| compound | space group | case | functional | remark | result | observed |
|---|---|---|---|---|---|---|
| manganese iridium nickel nitride (Mn6IrNiN2) | P4/mmm, No. 123 | - | LDA | - | formation energy -0.34 eV/atom | - |
| B20 CoGe | - | - | PBEsol | - | arithmetic mean of the Voigt and Reuss shear moduli 88.28 GPa; polycrystalline Young's modulus (Hill) 228.5 GPa; elastic stiffness constant C11 287.9 GPa; elastic stiffness constant C12 133.7 GPa; elastic stiffness constant C44 96.65 GPa | - |
| SiCO4 | C222_1, No. 20 | -3.6% uniaxial strain along [001] | PBEsol | - | conduction-band effective mass 0.57 m_0 | - |
| PbSi2 | P3m1 | - | PET-OMat-S (machine-learned potential) | - | atomic volume 27.0 Å³ per atom | - |
| MoReS2Te2 | P-6m2, No. 187 | - | PBE+D3(BJ) | - | formation energy -0.29 eV/atom | - |
| Ta-W-Co compound TaWCo6 | P-6m2, No. 187 | - | MACE-MPA-0 (machine-learned potential) | - | elastic stiffness constant C44 90.25 GPa; Voigt-Reuss-Hill Poisson ratio ν_VRH 0.304; longitudinal wave velocity of the polycrystalline aggregate 5.590 km s⁻¹; polycrystalline transverse sound velocity 2.965 km s⁻¹; Debye temperature Θ_D from the average sound velocity 431.9 K | - |
| molybdenum rhenium sulfide (MoReS4) | R3m, No. 160 | at 1.5 GPa | PBE+D3(BJ) | - | volume change -2.723 % | - |
| europium magnesium antimonide (EuMg2Sb2) | P-3m1, No. 164 | on the lattice of CaMg2Sb2 | r2SCAN | - | magnetic moment per atom 1.40 μB/atom | unstrained EuMg2Sb2 (trigonal CaAl2Si2-type, P-3m1): saturation moment per atom = 1.4 μB (single crystal, in a saturating field, 1.8 K, isothermal magnetization up to 5.5 T) |
| tantalum tungsten molybdenum selenide (Ta2WMoSe8) | P3m1, No. 156 | - | PBE | - | calculated electronic band gap 0.00 eV | - |
| gallium aluminum nitride (GaAlN2) | P3m1, No. 156 | +0.5% biaxial strain in the (0001) plane | PBEsol | doubtful | reciprocal of the direction-averaged inverse hole effective mass 0.954 m_0 | - |
| L12 ZrRh3 | - | - | PBEsol | - | softest optical mode frequency at q = 0 (negative if unstable) 157.2 cm⁻¹ | - |
| niobium tungsten molybdenum selenide (NbWMo2Se8) | P-6m2, No. 187 | - | rVV10 | - | atomic volume 21.7 Å³ per atom | - |
| Be4SeTe3 | P-4m2, No. 115 | - | PBEsol | - | static dielectric constant 8.5 | - |
| Bi2Cr2Fe2O9 | P21/c | - | PBE+U | - | magnetic moment per atom 0.00 μB/atom | - |
| tantalum niobium oxide (Ta3NbO10) | Pm, No. 6 | +3.6% biaxial strain in the (001) plane | LDA | - | elastic strain energy 6.810 meV atom⁻¹; mean in-plane stress σ_∥ (positive = tensile) 1.543 GPa | - |
| indium gallium sulfide (In5GaS6) | - | nanosheet, on the lattice of In5GaSe6 | PBEsol | doubtful | electron affinity (EA) 4.96 eV | - |